Task: estimate the DFT (PBE) result for Cu3Zn3P4 in P-43m.
Answer: DOS within ~0.2 eV of E$_{F}$ 0.374 states/eV per atom

Measurements on Cr2S3 (R-3) find an ordered moment of 1.36 μB (β, for Cr, 4.2 K, Cr II site).
Task: estimate the DFT (r2SCAN) result for rhombohedral Cr$_{2}$S$_{3}$ in R$\bar{3}$, #148.
Answer: max. atomic spin moment m$_{s}$ 2.650 μ_B

Q: What does DFT (PBE) give for α-GeTe in R3m (-0.5% biaxial strain in the (11-20) plane)?
A: The lowest zone-center optical phonon frequency (negative if imaginary) is 92.92 cm-1.

Task: estimate the MACE-MPA-0 (machine-learned potential) result for CdZnO$_{2}$ in P3m1, #156 (shear strain of +1.5% between the [0001] and [1$\bar{1}$00] directions).
Answer: strain energy 0.184 meV atom⁻¹ and shearing stress (τ) 0.269 GPa

Q: What does HSE06+D3(BJ) give for CdZnSeTe in P3m1, #156?
A: The computed lowest direct band-gap energy E$_{dir}$ is 0.815 eV.

Task: estimate the SevenNet-0+D3(BJ) (machine-learned potential) result for In8TeS3Se4 in P3m1 (-1% uniaxial strain along [1-100]).
Answer: volume 29 Å3/atom

When KAsF6 (R-3m) is measured, the volume is 14.11 Å³/atom (diffraction).
Q: What does SevenNet-l3i5 (machine-learned potential) give for KAsF6 in R-3?
A: The volume is 18 Å3/atom.

Q: What does PBE+D3(BJ) give for SnPtS4 in P2/m?
A: The volumetric mass density is 6.108 g/cc, the mean nearest-neighbor separation is 2.428 angstrom, the a is 5.299 angstrom, the lattice constant b is 3.628 angstrom, the c-axis length is 6.251 angstrom and the lattice angle β of the conventional cell is 90.77 °.

Task: estimate the PW91 result for BaSrMgReO6 in F-43m (+1.5% uniaxial strain along [001], other dimensions held).
Answer: DOS within ~0.2 eV of E$_{F}$ 0.393 states/eV per atom, spin polarization ratio near the Fermi energy 79.54 % and max. atomic spin moment m$_{s}$ 0.666 μ_B

Task: estimate the SevenNet-l3i5 (machine-learned potential) result for BeY$_{2}$As$_{2}$Te in P$\bar{6}$m2, #187.
Answer: enthalpy of formation -0.9 eV per atom

Experimentally, unstrained Cu2Cd (MgNi2 type (C36), P63/mmc) has a = 5.011, c = 16.21 Å.
Task: estimate the DFT (PBEsol) result for Cu$_{2}$Cd in P6$_{3}$/mmc, #194 (under uniaxial strain of -2% in the [11$\bar{2}$0] direction).
Answer: a 4.976 angstrom, c-axis length 15.97 angstrom, volumetric mass density 9.426 g/cc, mean nearest-neighbor separation 2.578 angstrom, minimum first-shell distance around Cu 2.407 angstrom and distance from copper to the furthest atom in its first coordination sphere 2.911 angstrom

Task: estimate the DFT (r2SCAN) result for In$_{2}$Ga$_{2}$AlAs$_{5}$ in Cm, #8 (under uniaxial strain of +0.5% in the [001] direction).
Answer: strain energy 0.134 meV atom⁻¹ and uniaxial stress σ (positive in tension) 0.363 GPa

Q: What does revTPSS give for NbMoAl$_{4}$ in F222, #22 (external pressure of 5 GPa)?
A: The DOS within ~0.2 eV of E$_{F}$ is 0.803 states/eV per atom.

Q: What does DFT (PBEsol) give for ScTaO4 in Pnc2 (-0.8% uniaxial strain along [001])?
A: The volume is 12 Å3/atom.

Q: What does DFT (r2SCAN) give for Ta4NbN5 in P-6m2?
A: The enthalpy of formation is -1.4 eV per atom.

Task: estimate the DFT (PBE) result for Ga$_{2}$AlSb$_{3}$ in Imm2, #44.
Answer: lowest zone-center optical phonon frequency (negative if imaginary) 50.65 cm-1

Task: estimate the PET-OMat-S (machine-learned potential) result for In$_{4}$SbAlAs$_{5}$P in Cm, #8.
Answer: lowest zone-center optical phonon frequency (negative if imaginary) 36.23 cm-1

When unstrained LaScO3 (Pnma) is measured, the band gap is 6.0 eV (onset of optical conductivity).
Q: What does hybrid DFT (HSE06) give for orthorhombic LaScO3 in Pnma (+3% uniaxial strain along [001], other dimensions held)?
A: The computed lowest direct band-gap energy E$_{dir}$ is 5.717 eV.

Task: estimate the GW (G₀W₀@PBE) result for CdZrCSe in P3m1, #156 (under uniaxial strain of +2% in the [0001] direction).
Answer: computed band gap 1.4 eV

Q: What does LAK give for MnSe$_{2}$O$_{6}$ in P2$_{1}$/c, #14?
A: The hole eff. mass (directional harmonic avg.) is 2.724 m_e and the max. atomic spin moment m$_{s}$ is 2.890 μ_B.

In the lab, unstrained Sc2Si2O7 (C2/m) shows a volume of 11.47 Å³/atom (diffraction).
Q: What does rigid-ion Morse (force field) give for thortveitite-type Sc$_{2}$Si$_{2}$O$_{7}$ (+1% equibiaxial strain in (001))?
A: The volume is 12 Å3/atom.

Task: estimate the GFN1-xTB (tight binding) result for Sn$_{5}$Si in P$\bar{3}$m1, #164.
Answer: bulk modulus B$_{0}$ 58 GPa

Task: estimate the PET-MAD-S 1.6+D3(BJ) (machine-learned potential) result for WTiLi2F12 in R-3m, rhombohedral ((0001) in-plane biaxial strain of -3%).
Answer: volume 15 Å3/atom

Q: What does DFT (PBEsol) give for a 2D sheet of Hf$_{2}$ZrTi$_{2}$S$_{10}$ (+1% in-plane uniaxial strain perpendicular to the shortest lattice vector) (remark: doubtful)?
A: The CBM effective mass is 0.49 m_e.

Task: estimate the DFT (r2SCAN) result for Sr$_{2}$Hf$_{2}$O$_{5}$Te in I422, #97 (external pressure of 4 GPa).
Answer: hole eff. mass (directional harmonic avg.) 0.369 m_e

Task: estimate the MACE-MPA-0 (machine-learned potential) result for ScIn$_{2}$GaO$_{6}$ in R3, #146 (-2% equibiaxial strain in (0001)).
Answer: volume 12 Å3/atom

In the lab, unstrained MnTiO3 (R-3) shows an ordered moment of 4.6 μB (for Mn, neutron diffraction).
Task: estimate the DFT (PBEsol) result for ilmenite-type MnTiO$_{3}$ (-3% equibiaxial strain in (0001)).
Answer: hole eff. mass (directional harmonic avg.) 1.684 m_e, max. atomic spin moment m$_{s}$ 4.068 μ_B, strain energy 21.41 meV atom⁻¹ and mean in-plane normal stress in the tension-positive convention -10.59 GPa

Task: estimate the DFT (PBE) result for TaSiC$_{2}$ in P3m1, #156 (fixed TiSiC$_{2}$ cell).
Answer: DOS within ~0.2 eV of E$_{F}$ 0.463 states/eV per atom and mean Fermi speed 3.627 10⁵ m/s

Task: estimate the DFT (r2SCAN) result for InScAl$_{2}$N$_{4}$ in P3m1, #156 (+2% equibiaxial strain in (10$\bar{1}$0)).
Answer: volume 13 Å3/atom

Q: What does DFT (PBEsol) give for NiAg$_{2}$Cu$_{4}$ in I4mm, #107 (external pressure of 12 GPa)?
A: The computed band gap is 0.0 eV.

Task: estimate the PET-OMat-S (machine-learned potential) result for PtNiSi$_{2}$ in P4mm, #99 (under uniaxial strain of +1% in the [100] direction).
Answer: volume 13 Å3/atom

Q: What does PBE+D3(BJ) give for MoW$_{3}$S$_{8}$ in Imm2, #44 (-1.6% equibiaxial strain in (001))?
A: The a is 3.102 angstrom, the lattice constant b is 23.84 angstrom, the c-axis length is 5.484 angstrom, the volumetric mass density is 7.402 g/cc, the mean nearest-neighbor separation is 2.395 angstrom and the minimum first-shell distance around Mo is 2.391 angstrom.